Calculated properties

In the lab, PdSi (Pnma) shows a formation enthalpy of -54 kJ/mol.
Task: estimate the revPBE result for cubic PdSi in P213, #198 (remark: doubtful: it includes the strain energy of another functional's geometry).
Answer: enthalpy of formation -0.3 eV/atom

Task: estimate the WC result for orthorhombic Pb3F5Cl in Cmc21, #36 (P = 4.5 GPa).
Answer: theoretical smallest valence-to-conduction band gap at the same k-point 3.820 eV

Task: estimate the r2SCAN result for trigonal CdMg2SeTe2 in P3m1, #156.
Answer: K0 42 GPa

Q: What does PBEsol give for tetragonal ordered Mg0.2Hg0.8Te in I-4m2, #119 (applied [110]–[001] shear of +1.5%)?
A: The average nearest-neighbor distance is 2.809 Å, the shortest bond length from Mg to its first coordination sphere is 2.785 Å and the longest Mg bond length in the first coordination shell is 2.793 Å.

Task: estimate the PBE result for orthorhombic Sc3CoSi2Ge in Pnma, #62.
Answer: maximum spin magnetic moment on a single atom 0.000 μ_B

Q: What does r2SCAN give for monoclinic In2Al4NP5 in Cm, #8?
A: The shortest bond length from In to its first coordination sphere is 2.233 Å and the longest In bond length in the first coordination shell is 2.535 Å.

When InN (F-43m) is measured, the highest zone-centre phonon is 457 cm⁻¹ (film, Raman scattering).
Q: What does PBE+D3 give for InN (remark: without LO-TO splitting)?
A: The ω_max(Γ) is 541 1/cm.

Q: What does PBEsol give for CdGe4S5 in I4/mmm?
A: The calculated density is 4.874 g/cm3, the average nearest-neighbor distance is 2.651 Å, the lattice parameter a is 3.786 Å, the c-axis lattice parameter is 26.78 Å and the mean bond length between the Cd site and its 6 nearest neighbours is 2.688 Å.

Task: estimate the LDA result for a 2D sheet of GeS.
Answer: conduction band minimum below the vacuum level 3.5 eV

Q: What does GW (G0W0@PBE) give for monoclinic HfPtS4 in P2/m, #10 ((100)-plane biaxial strain: +1.5%, cell clamped out of plane)?
A: The theoretical bandgap energy is 1.4 eV.

Task: estimate the PBEsol result for rhombohedral TaMoCSi in R3m, #160 (ε_biax = -0.8% in the (0001) plane).
Answer: theoretical bandgap energy 0.0 eV

Q: What does LDA give for Cu2AlGaO4 in P-3m1 (remark: doubtful)?
A: The hole effective mass (harmonic mean over directions) is 1.346 m_e.

Q: What does r2SCAN give for tetragonal ThRu2Ge2 in I4/mmm, #139 (uniaxial strain ∥ [110]: -0.8%)?
A: The lattice parameter a is 4.273 Å, the c-axis lattice parameter is 9.948 Å, the calculated density is 10.60 g/cm3, the average nearest-neighbor distance is 2.608 Å, the shortest bond length from Ge to its first coordination sphere is 2.441 Å and the longest Ge bond length in the first coordination shell is 2.613 Å.

Q: What does PBEsol give for Sn3C2Ge in P3m1 (-3.6% biaxial strain in the (0001) plane)?
A: The ε⊥ (normal to the (0001) plane) is 6.036 %.

Task: estimate the LDA result for trigonal RhNiCu in P3m1, #156.
Answer: total magnetic moment per atom 0.4 μB/atom

Task: estimate the HSE06@PBE result for rhombohedral ordered GeSe0.5Te0.5 in R-3m, #166.
Answer: theoretical bandgap energy 0.5 eV